First-principles data

delafossite PdCoO₂ (R3̄m), (112̄0) slab, 4.3 Å film by PBE → work function 4.74 eV; vs measured: PdCoO2 (R-3m): work function = 7.8 eV (single crystal, (0001) face, scanning tunnelling microscopy)
CSi₃ (R3m), (112̄0) slab, 8.3 Å film by PBEsol → work function 4.68 eV